DFT results

We ran PBE on a two-dimensional structure of ordered TiS1.5Se0.5 and found that its ionization potential is 6.40 eV.
We ran LDA on InGa5Sb2As4 (Pm) (remark: doubtful: it includes the strain energy of another functional's geometry) and found that its energy of formation is -0.20 eV per atom.
When Ti4CN3 (C2/m) is calculated with PBEsol, the volume is 9.4 Å³ per atom.
We ran PET-OMat-S (machine-learned potential) on Rh3Cu (Pmmm) and found that its bulk modulus is 216 GPa.
We ran PET-OMat-S (machine-learned potential) on NbWAs2P2 (Cm) (-3% uniaxial strain parallel to [001]) and found that its volume is 16.6 Å³ per atom.
We ran PBE+D4 on hexagonal CuSe (under biaxial strain of +1% in the (0001) plane) and found that its density of states within about 0.4 eV of the Fermi level is 0.357 states/eV per atom.
We ran PBEsol on BiTiO3 (R3m) and found that its energy of formation is -2.11 eV per atom.
We ran RPBE on a two-dimensional structure of PbSiCSn (remark: doubtful) and found that its work function is 4.08 eV.
We ran PET-MAD-S 1.6 (machine-learned potential) on Nb6CN5 (P2/m) and found that its shear modulus (Hill average) is 95.46 GPa, its Young's modulus (Hill average) is 256.1 GPa, its Poisson's ratio (Hill average) is 0.341, its longitudinal speed of sound in a polycrystal is 7.004 km/s, its transverse speed of sound in a polycrystal is 3.438 km/s and its elastic Debye temperature is 517.5 K.
When SnGe3SSe3 (Pm) is calculated with rev-vdW-DF2, the energy of formation is -0.33 eV per atom.
When Al3PAsSb (P3m1) (at p = 2 GPa) is calculated with PBE, the lowest optical phonon at the zone centre (negative if imaginary) is 52.60 cm⁻¹.
We ran LDA on MgCdZn2O4 (Pm) (under biaxial strain of +1.6% in the (001) plane) and found that its mean electron mass is 0.13 electron masses.
We ran MACE-MPA-0 (machine-learned potential) on Co6PdGaN2 (P4/mmm) and found that its bulk modulus is 222 GPa.
When a two-dimensional structure of SnPtS2Se2 (ΔL/L0 = +2% along the in-plane direction orthogonal to a shortest lattice vector, other dimensions clamped) is calculated with PBE0@PBE, the theoretical smallest direct gap is 2.630 eV.
When CoNi2Cu3Sn2 (Pm) (+3% uniaxial strain parallel to [100]) is calculated with MACE-MPA-0 (machine-learned potential), the energy relative to the unstrained cell is 4.796 meV/atom and the uniaxial stress, positive in tension is 3.644 GPa.
When c-BP is calculated with LDA (remark: without LO-TO splitting), the top optical phonon is 817 cm⁻¹. Experimentally, it has a highest zone-centre phonon of 794 cm⁻¹ (zinc blende, 300 K, Raman scattering).
We ran r2SCAN+D3(BJ) on Sn2Pt2S7Se (Cm) (+1.5% uniaxial strain along [100]) and found that its lattice constant a is 13.37 Å, its lattice constant b is 3.613 Å, its lattice constant c is 12.47 Å, its density is 5.888 g/cm³, its mean distance to the nearest neighbour is 2.452 Å and its shortest distance from Pt to its first shell of neighbours is 2.387 Å.
When Mn5CuSb2 (I4/mcm) is calculated with PBE, the net moment is 1.90 μB per atom.
When TaNbP2 (Pmm2) (-2% uniaxial strain along [010]) is calculated with PBEsol (remark: doubtful), the density of states within about 0.2 eV of the Fermi level is 0.111 states/eV per atom.
We ran PBE on CoNiPI (P3m1) and found that its density is 5.448 g/cm³, its mean distance to the nearest neighbour is 2.237 Å, its lattice constant a is 3.713 Å, its lattice constant c is 7.035 Å and its mean distance from the I site to its 4 nearest neighbours is 2.560 Å.
We ran PBEsol on In3Al2GaN6 (P31m) and found that its lattice constant a is 5.755 Å, its lattice constant c is 5.465 Å, its density is 5.849 g/cm³ and its mean distance to the nearest neighbour is 1.960 Å.
We ran GFN1-xTB (tight binding) on SiC (P-6m2) and found that its density of states within about 0.2 eV of the Fermi level is 0.404 states/eV per atom, its mean Fermi velocity is 5.701 10⁵ m/s and its energy relative to the R3m structure is 1360 meV/atom.
When ordered W0.5Mo0.5O2 (P-6m2) is calculated with LDA, the hole mass (harmonic mean over directions) is 0.464 m_e.
We ran PBEsol on SiO2 (Ima2) (+2% uniaxial strain parallel to [100]) and found that its volume is 18.2 Å³ per atom. In the lab, unstrained SiO2 (P3121) shows a volume of 12.58 Å³/atom (diffraction).